First-principles data

CuInCl4 (copper indium chloride) (P2/m, no. 10) by LDA -> effective mass of electrons 0.49 mₑ
ordered HgSe0.2Te0.8 (I-4, no. 82) by Stillinger-Weber (force field) -> bulk modulus B_0 44 GPa
rock-salt OSr (Fm-3m, no. 225), under an applied pressure of 5 GPa by PBE -> calculated lowest direct band-gap energy E_dir 3.349 eV; vs lab value: OSr (NaCl type, Fm-3m) at ambient pressure: smallest direct gap 5.79 eV (single crystal, 2 K, direct gap at X point)
Mo, +2.4% biaxial strain parallel to (001), zero out-of-plane strain by PBEsol -> calculated electronic band gap 0.00 eV; vs lab value: unstrained Mo (Im-3m): band gap 0 eV (a metal, no gap)
HfO2 (P42/nmc) by PET-OMAD-S+D3(BJ) (machine-learned potential) -> cell volume per atom 10.7 A^3/atom; vs lab value: HfO2 (P21/c): volume 11.53 Å³/atom (diffraction)
PbSnO3 (lead tin oxide) (P4mm, no. 99) by r²SCAN -> effective mass of electrons 0.27 mₑ
ordered PtGe0.375Si0.625 (Pm, no. 6), (001) plane strained biaxially by +1% by PET-MAD-S 1.6 (machine-learned potential) -> elastic strain energy 2.172 meV/atom, mean in-plane stress σ_∥ (positive = tensile) 2.098 GPa
HfZrS3Se (P3m1), +1% uniaxial strain along [0001] by PBE+D3(BJ) -> calculated lowest direct band-gap energy E_dir 1.230 eV
α-AlO4P, under an applied pressure of 15 GPa by PBE -> effective mass of electrons 0.47 mₑ
cubic CrN by PET-OMat-S (machine-learned potential) (remark: not the ground state) -> cell volume per atom 8.8 A^3/atom; vs lab value: volume 8.92 Å³/atom (diffraction)
Sr2MnAlO6 (strontium manganese aluminum oxide) (P4/mmm, no. 123) by PBEsol -> formation energy from the elements -2.58 eV atom⁻¹
InGaAl2O6 (R3), -2% uniaxial strain along [0001] by r²SCAN+D3(BJ) -> elastic strain energy 3.808 meV/atom, uniaxial stress (tension positive) -6.286 GPa